DFT results

* hexagonal VSn$_{2}$ (space group P6$_{4}$22): r2SCAN (remark: doubtful) volume 19.7 Å³ per atom [measured: VSn2 (Fddd): volume = 20.24 Å³/atom (diffraction)]